First-principles data

- potassium cuprate(III) (Cmcm, No. 63), (100) surface, 4.5 Å film: PBEsol calculated smallest direct gap 1.282 eV
- Al2InP2As (100) surface (I-4m2, No. 119), 4.0 Å film: HISS calculated smallest direct gap 3.138 eV
- Na4TlI5 (Immm), (010) surface, 6.6 Å film: MS-B86bl calculated smallest direct gap 4.139 eV
- lithium metagallate (110) surface (I-42d, No. 122), 6.3 Å film: HSE06 calculated smallest direct gap 4.426 eV [experimental value: LiGaO2 (Pna21): optical gap 5.6 eV (at an unstated temperature, on a sample made by ion exchange)]
- Mg2Zn3S4Se (I-4m2), (100) surface, 7.8 Å film: HSE06 calculated smallest direct gap 3.440 eV
- magnesium hafnate (10-11) surface (R-3, No. 148), 8.7 Å film: HSEsol calculated smallest direct gap 5.313 eV
- HgSr2AsSb (010) surface (Cmc21, No. 36), 16.7 Å film: HSE06 calculated smallest direct gap 0.700 eV
- tripotassium orthovanadate (I-42m, No. 121): HSE06 calculated smallest direct gap 5.189 eV
- double perovskite YSr2SbO6 (010) surface, 11.7 Å film: r2SCAN+SOC calculated smallest direct gap 2.944 eV
- Ag2SrTe2 (10-11) surface (P-3m1, No. 164), 3.5 Å film: HSE06 calculated smallest direct gap 1.749 eV
- ZnCd4S4Te (11-20) surface (R3m, No. 160), 8.3 Å film: HSE06 calculated smallest direct gap 2.273 eV
- SnCsFBr2 (010) surface (P21/m, No. 11), 13.1 Å film: HSE06 (remark: doubtful: the cells may differ in a second way, such as a distortion that only some of them made, so their differences needn't come from the stated change) calculated smallest direct gap 3.968 eV
- AlGa3P2Sb2 (11-20) surface (P3m1, No. 156), 8.2 Å film: HSE06 calculated smallest direct gap 1.901 eV
- BiAuO2 (001) surface (P21/m, No. 11), 11.8 Å film: HISS calculated smallest direct gap 3.142 eV
- ZrPtSSe3 (Pm), sheet, 1 layer: HSE06+D3 calculated smallest direct gap 1.565 eV, hole mass (harmonic mean over directions) 0.444 m_e
- Ca3STe2 (P-3m1), (11-20) surface, 6.4 Å film: SCAN+rVV10 calculated smallest direct gap 1.467 eV
- yttrium indate (001) surface (Pnma, No. 62), 8.2 Å film: HISS calculated smallest direct gap 4.180 eV
- Al2TeSe4 (I4/m), (101) surface, 9.7 Å film: HSEsol calculated smallest direct gap 2.437 eV
- CdPb2STe2 (P-3m1, No. 164): HSEsol calculated smallest direct gap 1.163 eV
- BiSr2I, (11-20) thin film, about 10 Å thick (on the ordered crystal's own axes), with Sb for the outermost Bi: HSE03 calculated smallest direct gap 1.324 eV
- HgAsP (11-20) surface (R3m, No. 160), 5.1 Å film: HISS calculated smallest direct gap 1.757 eV
- LiN3 (R-3m), (11-20) surface, 6.5 Å film: HSE06 calculated smallest direct gap 5.554 eV
- gallium orthotantalate (110) surface (Pnc2, No. 30), 8.5 Å film: LDA calculated smallest direct gap 3.351 eV
- orthorhombic-I zirconium(IV) oxide (010) surface (Pbca, No. 61), 15.1 Å film: HSE06 calculated smallest direct gap 5.248 eV [experimental value: bulk ZrO2 (monoclinic, P21/c): smallest direct gap 5.3 eV (electron energy loss spectroscopy)]